DFT results

crystal  space group  case  observed  method  remark  calculated band gap E_g [eV]
ordered Si0.5Ge0.5  P3m1, #156  -  Si0.5Ge0.5 (alloy, amorphous): optical gap 1.45 eV (film, hydrogenated a-Si,Ge:H, about 50 at.% Ge, glow discharge, Tauc plot)  DFT-HSE06  -  1.16
HgScAlSe2Te2  C2  -  -  evGW0@r2SCAN  -  2.00
NiPtGe4  P21212  -  -  DFT-HSE06  -  0.00
VMnIrCo  Pmmm  -  -  DFT (LDA)  -  0.00
La3Cu2Ge4  C2/m, #12  -  -  vdW-DF2  -  0.00
NbW  P4/nmm, #129  -  -  vdW-DF3-opt2  -  0.00
Cu2CaGeS2Te2  P1, #1  -  -  DFT-HSE06  -  1.64
C10H20N6NiO8S2  P-1  at 0.5 GPa  -  MS-B86bl  -  1.83
C32H22CuN8O4S4  P1, #1  external pressure of 4 GPa  -  r2SCAN+D3(BJ)  -  0.48
CoNiSi  P63/mmc  on the lattice of CoPdSi  -  DFT-PBEsol  -  0.00
LaMnPdSb2  P4/nmm  -  -  PBEsol+DMFT  -  0.00
HfZrSe2Te2  P-3m1, #164  -0.5% (0001) biaxial strain  -  N12  -  0.00
Ta2TiMo9  Immm, #71  -  -  DFT-HSE06  -  0.00
SrBa3Ti4O12  Amm2, #38  keeping the SrPb3Ti4O12 lattice  -  DFT-r2SCAN  -  2.30
Si7Ge2Sn5  R3m  -  -  revTPSS  -  0.00
ordered AlSe0.2S0.8  Immm, #71  keeping the Sc5SeS4 lattice  -  r2SCAN+SOC  -  0.00
CdSnO2  Imma, #74  -  -  evGW0@r2SCAN  -  1.36
AgAuZnSiS4  I-4  -  -  DFT-PBEsol  -  0.80
Bi2RuTiO6  C2/m, #12  -  -  WC  -  0.00
H4CrO2I2  Pmna, #53  external pressure of 2.5 GPa  -  PBEsol+DMFT  -  2.13
Nb2WSi3C6  P3m1  -  -  PBEsol+DMFT  -  0.00
YNi2Ga  P63/mmc, #194  -4.5% (0001) biaxial strain  -  BEEF-vdW  -  0.00
C10H5ClS3  P-1, #2  -  -  HSE06+D3  -  2.07
C8H7BrO2Ru  P-1  -  -  HSE06+D3(BJ)  -  3.75
HoSCl  Pmmn, #59  external pressure of 8 GPa  -  r2SCANh  -  2.44
MgZn5Se2Te4  P3m1, #156  -1.2% (0001) biaxial strain  -  DFT-PBEsol  -  0.66
Ruddlesden-Popper Sr2TiO4  -  +1% (001) biaxial strain  Sr2TiO4 (I4/mmm): optical gap 3.46 eV (from a Tauc plot for an indirect gap, at an unstated temperature, by diffuse reflectance, on a powder)  r2SCANh  -  3.17
ZrTaNi4Te6  Pm  -  -  PBEsol+DMFT  -  0.00
In4Al2PSb5  P3m1, #156  -  -  PBEsol0  -  0.56
NbPt  P4/nmm, #129  keeping the NbCu lattice  unstrained NbPt (phase not stated): band gap 0 eV (a metal, no gap)  DFT-r2SCAN  -  0.00
inverse perovskite Ca3SnO  -  +1.5% (110) biaxial strain  -  DFT-r2SCAN  doubtful: the gap is so narrow that the bands may be crossed or inverted  0.13
Nb3GaN  Cmcm, #63  -1.6% (001) biaxial strain  -  DFT-r2SCAN  -  0.00